DFT results

AgZn3BS5 (space group P1) by r2SCANh => V/N 18.3 Å³ per atom
BiAuK2Rb2 (space group P-6m2) by HSE => computed minimum direct band gap 1.22 eV
Sc3TiAs4 (space group P4/mmm) by r²SCAN => volumetric mass density 5.10 g cm⁻³, cohesive energy of the solid 4.95 eV atom⁻¹, D(E_F) 0.333 per eV per atom
strontium monoaluminate (space group P6322) by GGA-PBE => computed minimum direct band gap 3.73 eV [observed: SrAl2O4 (P21): optical gap = 6.5 eV (onset of fundamental absorption in VUV spectra)]
C2N2S3 (space group Pnma) by r2SCAN+D4 => volumetric mass density 1.85 g cm⁻³, E_compound − E_competing phases 452 meV atom⁻¹
AlGaTh (space group P-6m2) by r²SCAN => volumetric mass density 8.01 g cm⁻³, E_compound − E_competing phases -27 meV atom⁻¹, cohesive energy of the solid 4.77 eV atom⁻¹, D(E_F) 0.18 per eV per atom
RhSrH7 (space group R3m), without spin polarization by r²SCAN => heat of formation -0.32 eV atom⁻¹
PtTlO3 (space group Fd-3m) by r²SCAN => volumetric mass density 11.11 g cm⁻³, E_compound − E_competing phases 139 meV atom⁻¹, cohesive energy of the solid 3.94 eV atom⁻¹
defect chalcopyrite zinc gallium sulfide by r²SCAN => electron band mass 0.26 m_0
lithium beryllium phosphate (space group I-4) by r2SCAN0 => V/N 9.7 Å³ per atom
CoAlSb2Se6 (space group P21/m) by r2SCAN, of the electrons alone, at long wavelengths => refr. index 3.821, optical birefringence 0.344
distrontium titanate (space group Pnma) by r2SCANh => computed band gap 5.10 eV [observed: Sr2TiO4 (Ruddlesden-Popper n=1 layered perovskite, tetragonal, I4/mmm): band gap = 3.33 eV (powder, UV-Vis diffuse reflectance)]
AuRb2CsBr4 (space group I4/mmm) by r2SCAN+rVV10 => V/N 38.7 Å³ per atom
CdPtY4 (space group F-43m) by r²SCAN => volumetric mass density 6.83 g cm⁻³, E_compound − E_competing phases -13 meV atom⁻¹, cohesive energy of the solid 4.53 eV atom⁻¹, D(E_F) 0.85 per eV per atom
Ga2NiLu6 (space group Immm) by r²SCAN => volumetric mass density 9.83 g cm⁻³, E_compound − E_competing phases 18 meV atom⁻¹, cohesive energy of the solid 4.47 eV atom⁻¹, D(E_F) 0.66 per eV per atom
sodium tetrachloropalladate(II) (space group P4/ncc) by r²SCAN => V/N 24.5 Å³ per atom [observed: volume = 24.56 Å³/atom (diffraction)]